First-principles data

Li2TaNbO6 (R-3) by r²SCAN -> theoretical direct gap E_g,dir 3.383 eV
BaSrHf2O6 (P4/mmm), -0.8% biaxial strain in the (110) plane by RPBE (remark: doubtful) -> harmonic average of the effective mass of holes over crystal directions 1.344 m_e
hexagonal cadmium selenide by HSE06 -> theoretical bandgap 1.59 eV [lab value: band gap 1.7 eV (bulk)]
NaBiTe2 (R3m), keeping the CuBiTe2 lattice by PBEsol -> theoretical bandgap 0.39 eV
zinc tungstate (I41/a) by LDA (remark: doubtful: it relaxed to a cell whose proportions differ from the given one's by over 8%) -> volume 10.3 Å^3/atom [lab value: ZnWO4 (P2/c): volume 11.03 Å³/atom (diffraction)]
Rb5AgTe3 (P-62m), at a pressure of 1 GPa by PBEsol -> volume 43.0 Å^3/atom
PbAlSiH (P3m1) by r2SCAN+rVV10 -> theoretical bandgap 0.00 eV
rocksalt zinc sulfide by PBE -> G_Hill 45.63 GPa, Hill Young's modulus E_H 116.7 GPa, C11 137.5 GPa, C12 63.42 GPa, C44 52.47 GPa [lab value: ZnS (F-43m): Young's modulus 74.5 GPa (Cleartran); ZnS (sphalerite, F-43m): shear modulus 32.3 GPa (isotropic polycrystalline average)]
NiCuIn (P3m1) by WC -> density of states N(E) averaged over approximately E_F ± 0.2 eV 0.516 states/eV per atom
Ba5Eu2Pd13 (P-3m1) by PBE+U -> formation enthalpy -0.57 eV atom⁻¹
Ga2AlAs3 (Imm2), +3% uniaxial strain along [010], other dimensions held by PET-OMAD-S (machine-learned potential) (remark: without LO-TO splitting) -> highest phonon wavenumber at q = 0 (without LO–TO splitting) 333 cm-1
Pb2ZrSnO6 (P4mm) by PBEsol -> effective mass of electrons 0.34 m_e